Cu3Mg (No. 59); r2SCAN meta-GGA; atomic volume 13.0 A^3/atom
PdYTe (No. 216); r2SCAN+rVV10; atomic volume 24.0 A^3/atom
PbLa2F2 (P-3m1); r2SCAN meta-GGA; atomic volume 25.0 A^3/atom
orthorhombic perovskite potassium calcium fluoride; r2SCAN+rVV10; atomic volume 16.3 A^3/atom
strontium aluminum fluoride (No. 15); DFT (PBE); atomic volume 15.1 A^3/atom [expt.: SrAlF5 (P21/c): volume 12.76 Å³/atom (295 K, diffraction)]
Sn3NiBa (No. 107); r2SCAN meta-GGA; atomic volume 25.6 A^3/atom
Rh5Ce4Ba (No. 11), no spin; DFT (PBE); atomic volume 24.0 A^3/atom
Pt2KP (No. 129); r2SCAN meta-GGA; atomic volume 22.9 A^3/atom
GaZrSi2 (No. 63), no spin; r2SCAN meta-GGA; atomic volume 18.1 A^3/atom
SnZrSe3 (No. 62); r2SCAN+rVV10; atomic volume 27.1 A^3/atom
Cd3MgCl8 (No. 166); r2SCAN meta-GGA; atomic volume 25.5 A^3/atom
PtPb2 (I4/mcm); r2SCAN meta-GGA; atomic volume 23.8 A^3/atom
Ir2SrSi2 (No. 139); DFT (PBE); atomic volume 18.0 A^3/atom
scandium oxysulfide (No. 164); r2SCAN+rVV10; atomic volume 13.4 A^3/atom [expt.: Sc2O2S (P63/mmc): volume 13.43 Å³/atom (diffraction)]
CuLaSi (No. 194); r2SCAN meta-GGA; atomic volume 21.5 A^3/atom [expt.: volume 21.41 Å³/atom (diffraction)]
Fe2LaP2 (No. 139); r2SCAN meta-GGA; atomic volume 16.9 A^3/atom